hexagonal GeO2 was studied in rigid-ion Morse (force field), where its elastic constant C44 equals 19.66 GPa, its Poisson's ratio (Hill average) equals -0.149, its longitudinal speed of sound in a polycrystal equals 3.295 km/s, its transverse speed of sound in a polycrystal equals 2.477 km/s and its elastic Debye temperature equals 310.2 K. Experimentally, it has a C44 of 37 GPa (single crystal, Brillouin scattering), a longitudinal speed of sound of 4.1 km/s (α-quartz, polycrystal) and a transverse speed of sound of 2.55 km/s (α-quartz, polycrystal). Experimentally, GeO2 (amorphous, vitreous) has a Poisson's ratio of 0.197 (298 K). Experimentally, GeO2 (rutile, P42/mnm) has a Debye temperature of 773.3 K (293 K, from elastic constants, Hill average of single-crystal elastic constants, ultrasonic pulse). Within LDA, a neutral Bi-on-La antisite in La2Pd2Bi in P4/mbm (30-atom cell) is found to have a density of states within about 0.4 eV of the Fermi level of 0.599 states/eV per atom. Zn substituting for Si in ε-FeSi in P213 (1 in 16) was studied in r²SCAN+rVV10 (remark: doubtful: the moment doesn't fit the electron count, so bands are partly filled on this k-mesh), where its net spin moment of the cell equals 19.56 μB and its largest spin moment on one atom equals 1.849 μB. A (101)-oriented slab of Ag2In (parent-cubic {610} orientation, thickness of about 8 Å, with replacement of the outermost indium by tin) was studied in HSE06, where its work function equals 4.37 eV. Within PBEsol, a (100) film of CaMgPd (about 14 Å thick) is found to have a density of states within about 0.2 eV of the Fermi level of 0.409 states/eV per atom. Within vdW-DF2, a Be-on-Ag substitution in chalcopyrite AgInSe2 (1-in-8 replacement) is found to have a calculated gap between filled and empty levels of 0.000 eV. Within HSE06, CaIrRu in Imma is found to have a calculated band gap of 0.00 eV. Within r²SCAN, Pd9Au2Zn in P4/mmm is found to have a lattice constant a of 3.948 Å and a lattice constant c of 11.69 Å.